Crystal & Space group & System & experiment & Theory & Remark & Result \\
\hline
rock-salt lead(II) telluride(001) & - & slab thickness = 13.1 Å & PbTe (cubic, Fm-3m): electron affinity 4.6 eV (298 K) & r2SCAN & - & electron affinity 3.39 eV \\
VTaTi$_2$ZrN$_5$ & Imm2 & - & - & AM05 & doubtful & volume 10.0 Å³/atom \\
Pt2CdZn & P4/mmm & - & - & PBEsol & - & density of states within about 0.2 eV of the Fermi level 0.234 states/eV per atom; mean Fermi velocity 10.46 10⁵ m/s \\
AlIn$_2$As$_3$ & I$\bar{4}$m2 & v$_{Al}^{0}$, 30-atom host supercell, chemical potentials taken from the elemental phases & - & optB88-vdW & doubtful: it includes the strain energy of another functional's geometry & defect formation energy 3.73 eV \\
ordered Ge$_{0.5}$Sn$_{0.5}$O$_2$(010) & Cmmm & slab thickness = 13.1 Å & - & PBEsol & - & electron affinity 6.50 eV \\
Al$_3$Ni$_2$Ti & P$\bar{3}$m1 & Al$_{Ni}^{0}$, 24-atom simulation cell & - & PBE & - & density of states within about 0.4 eV of the Fermi level 0.693 states/eV per atom \\
Mg & Fm-3m & (311) surface, 9.5 Å film & - & r2SCAN & - & mean distance to the nearest neighbour 3.101 Å; distance between the film's outermost nuclei 7.928 Å; shortest distance between two atoms 3.088 Å \\
barium hydride chloride & - & (100)-cut slab, approx. thickness 9 Å, Pb instead of the outermost Ba & - & RPBE & - & ionization energy 5.04 eV \\
Na$_9$Ba(11$\bar{2}$0) & P$\bar{6}$m2 & slab thickness = 7.8 Å & - & PBE & - & mean distance to the nearest neighbour 3.633 Å; distance between the film's outermost nuclei 7.492 Å; shortest distance between two atoms 3.552 Å \\
Al$_2$InP$_3$ & Imm2 & v$_{P}^{0}$ (next to 2 Al and 2 In), 30-atom simulation cell & - & PBEsol & - & calculated widest gap near the Fermi level 0.919 eV; calculated gap between filled and empty levels 0.000 eV \\
TiSiC2 & P3m1 & Nb substituting for Ti (site 3 of 3), 1 in 9 & - & LDA & doubtful: the moment doesn't fit the electron count, so bands are partly filled on this k-mesh & net spin moment of the cell 0.533 μB; largest spin moment on one atom 0.069 μB \\
wurtzite AlN & P63mc & (10-10) surface, 16.2 Å film & - & r2SCAN & doubtful: it includes the strain energy of another functional's geometry & surface energy 2.41 J/m2 \\
Sr2AlIn3S8 & Pm & - & - & PBE & - & mean distance from In to its 4 nearest neighbours 2.507 Å; mean distance from Al to its 4 nearest neighbours 2.299 Å \\
Hf$_2$P$_2$S(10$\bar{1}$1) & P$\bar{3}$m1 & slab thickness = 6.2 Å & - & HSE06@PBE & - & electron affinity 2.96 eV \\
indium(II) telluride & R3m & - & InTe (I4/mcm): band gap 0.22 eV (polycrystal, optical absorption) & PBE+D3(BJ) & - & calculated band gap 0.22 eV \\
ordered AlP$_{0.6}$As$_{0.4}$ & - & (100)-cut slab, slab thickness ca. 8 Å, Miller indices {110} in the underlying cubic lattice, Sb substitution at the outermost As positions & - & PBE & - & electron affinity 4.18 eV \\
ordered Sn$_{0.0625}$Ge$_{0.3125}$Si$_{0.625}$ & P1 & - & - & PBE & - & volume 22.3 Å³/atom \\
Ti$_4$CN$_3$ & Cmmm & O$_{i}^{0}$, 32-atom simulation cell & - & LDA & - & density of states within about 0.4 eV of the Fermi level 0.342 states/eV per atom \\
LiRbO(11$\bar{2}$0) & P6$_3$/mmc & slab thickness = 6.8 Å & - & HSE06@PBE & - & calculated band gap 2.25 eV \\
Ni$_{12}$Al$_{2}$BiSb & Fmm2, No. 42 & substitutional Ga on the Al site (Ga$_\text{Al}$), 1/4 substitution & - & PBEsol & - & density of states within about 0.4 eV of the Fermi level 0.813 states/eV per atom \\
Ti$_2$Si$_3$C$_5$ & P3m1 & Sc$_{Ti}$ (site 1 of 2), 1 out of 6 & - & HSE06 & doubtful: the moment doesn't fit the electron count, so bands are partly filled on this k-mesh & calculated widest gap near the Fermi level 0.942 eV; calculated gap between filled and empty levels 0.000 eV; net spin moment of the cell 0.778 μB; largest spin moment on one atom 0.128 μB \\
Al$_3$NiPt(11$\bar{2}$0) & P3m1 & slab thickness = 4.1 Å & - & LDA & doubtful & density of states within about 0.2 eV of the Fermi level 0.519 states/eV per atom \\
PtBaSi$_3$ & I4mm & - & - & r2SCAN & doubtful: it includes the strain energy of another functional's geometry & energy of formation -0.64 eV/atom \\
NbZrCN & P4/mmm & v$_{C}^{0}$, 32-atom simulation cell & - & r2SCAN+rVV10 & - & density of states within about 0.4 eV of the Fermi level 0.381 states/eV per atom \\
SrCd2PSb & P3m1 & - & - & MACE-MPA-0 (machine-learned potential) & - & lowest optical phonon at the zone centre (negative if imaginary) 60.19 cm⁻¹ \\
B20 nickel monosilicide(001) & P2$_1$3 & slab thickness = 11.3 Å & NiSi (Pnma): work function 4.84 eV (approximate value) & PBE & - & work function 4.71 eV \\
ordered Al$_{0.125}$Ga$_{0.875}$As$_{0.5}$Sb$_{0.5}$ & P3m1 & - & - & PBEsol & - & energy of formation -0.17 eV/atom \\
indium(III) nitride(11$\bar{2}$0) & - & slab thickness = 5.4 Å & - & PW91 & doubtful: it includes the strain energy of another functional's geometry & surface energy 1.32 J/m2 \\
GeSi$_4$C & P3m1 & Bi$_{Ge}$, ε$_{biaxial}$ = -2%, strain plane (0001) in the ordered-cell basis, doping level 1/4 & - & PBE & doubtful: it includes the strain energy of another functional's geometry & substitution energy 2.30 eV \\
PtPdSi & C2/m & In substituting for Pd, 1 in 8 & - & LAK & - & density of states within about 0.4 eV of the Fermi level 0.441 states/eV per atom \\
ordered W$_{0.5}$Mo$_{0.5}$Se$_2$ & Cm & - & W0.5Mo0.5Se2 (monolayer, P63/mmc): optical gap 1.65 eV (monolayer, 12 K, photoluminescence) & HSE06@PBE & - & calculated band gap 1.36 eV \\
β-NaFeO2-type lithium gallium sulfide(100) & - & slab thickness = 6.5 Å & - & PBEsol & - & ionization energy 5.99 eV \\